{"formula": "A-type Y2O3", "case": "at p = 5 GPa", "xc": "SevenNet-0 (machine-learned potential)", "atomic volume [Å³ per atom]": 13.4, "lab value": "Y2O3 (Ia-3) at ambient pressure: volume 14.87 Å³/atom (diffraction)"}
{"formula": "orthorhombic ZnMgTe2", "sg": "Pmn2_1", "xc": "PET-OMat-S+D3(BJ) (machine-learned potential)", "atomic volume [Å³ per atom]": 30.6}
{"formula": "beta-GaS", "sg": "P6_3/mmc", "case": "+1.5% isotropic strain within the (0001) plane", "xc": "PBE+D3(BJ)", "atomic volume [Å³ per atom]": 21.9, "lab value": "unstrained GaS (P63/mmc): volume 21.57 Å³/atom (diffraction)"}
{"formula": "monoclinic V2Ti2Si3Ge", "sg": "Pm", "xc": "r2SCAN", "atomic volume [Å³ per atom]": 14.2}
{"formula": "α-Zr", "case": "+1% uniaxial strain parallel to [0001]", "xc": "r2SCAN", "atomic volume [Å³ per atom]": 23.6, "lab value": "unstrained Zr (P63/mmc): volume 23.28 Å³/atom (diffraction)"}
{"formula": "monoclinic Nb2Ta2S5Te3", "sg": "Cm", "xc": "PBE+D3(BJ)", "atomic volume [Å³ per atom]": 21.2}
{"formula": "tetragonal AlCoPtRu2", "sg": "I4mm", "xc": "PBE", "remark": "doubtful: it relaxed to a cell whose proportions differ from the given one's by over 8%", "atomic volume [Å³ per atom]": 13.6}
{"formula": "monoclinic V2CuMg2O8", "sg": "P2_1/c", "xc": "PBE+U", "atomic volume [Å³ per atom]": 11.6}
{"formula": "monoclinic Nb3Ta2As5", "sg": "C2/m", "xc": "PBEsol", "atomic volume [Å³ per atom]": 18.3}
{"formula": "trigonal GaY3N4", "sg": "P3m1", "case": "at p = 4 GPa", "xc": "LDA", "remark": "doubtful: it relaxed to a cell whose proportions differ from the given one's by over 8%", "atomic volume [Å³ per atom]": 14.7}
{"formula": "Al2Ti5C3 MAX phase", "case": "-1.5% isotropic strain within the (0001) plane", "xc": "PBEsol", "atomic volume [Å³ per atom]": 12.6}
{"formula": "tetragonal MgCuPb2O4", "sg": "P4/mmm", "xc": "MACE-MPA-0 (machine-learned potential)", "atomic volume [Å³ per atom]": 16.6}